Computed values

Crystal  Symmetry  System  lab value  Method  Result
rhombohedral C3H12AlN  R3m  under 3 GPa pressure  -  GW (G0W0 from PBEsol)  calculated minimum direct energy gap 8.214 eV
rhombohedral HgIn4As4Se  R3m  shear strain of +0.75% between the [0001] and [1-100] directions  -  HSE06  calculated minimum direct energy gap 0.274 eV
C2HCl5  P21/c  -  -  DD-RSH-CAM  calculated minimum direct energy gap 9.112 eV
rhombohedral InGaZnO4 (IGZO)  R3m  +0.5% equibiaxial strain in (10-10)  unstrained InGaZnO4 (R-3m): band gap = 3.27 eV (powder, optical gap)  HSE06  calculated minimum direct energy gap 2.958 eV; energy difference ΔE with respect to the unstrained lattice 0.497 meV atom⁻¹; half-trace of the in-plane stress tensor (compression negative) 1.297 GPa
cubic Ti4Co3IrBi4  P-43m  -  -  GW (G0W0 from HSE06)  calculated minimum direct energy gap 1.385 eV; median ħω of optical transitions 3.546 eV
GeZrO3  P4mm  -  -  optB88-vdW  calculated minimum direct energy gap 2.157 eV
orthorhombic In2O3 (indium oxide)  Cmc21  biaxially strained by +3% in the (001) plane, cell otherwise fixed  unstrained In2O3 (Ia-3): band gap = 2.6 eV  HSE06  calculated minimum direct energy gap 2.417 eV; energy difference ΔE with respect to the unstrained lattice 14.80 meV atom⁻¹; half-trace of the in-plane stress tensor (compression negative) 4.034 GPa
trigonal SnPt2S3Se3  P3m1  -0.8% equibiaxial strain in (0001)  -  HSE06+D3  calculated minimum direct energy gap 1.709 eV; hole effective mass m_h* harmonically averaged over directions 1.468 m0; energy difference ΔE with respect to the unstrained lattice 1.762 meV atom⁻¹; half-trace of the in-plane stress tensor (compression negative) -1.575 GPa
monoclinic Ge8H19AlCl2N2  P21  -  -  HSE06+D3  calculated minimum direct energy gap 4.112 eV; hole effective mass m_h* harmonically averaged over directions 2.441 m0
orthorhombic ordered AgGe0.5Si0.5Te2  Fmm2  [001] axis strained uniaxially by -2%  -  HSE06  calculated minimum direct energy gap 0.624 eV
orthorhombic BaTi2O5 (barium dititanate)  Pnma  +1.5% equibiaxial strain in (100)  -  evGW@r2SCAN  calculated minimum direct energy gap 5.762 eV
tetragonal Ba2Lu2O5  P4/mmm  under 20 GPa pressure  -  PBEsol  calculated minimum direct energy gap 2.303 eV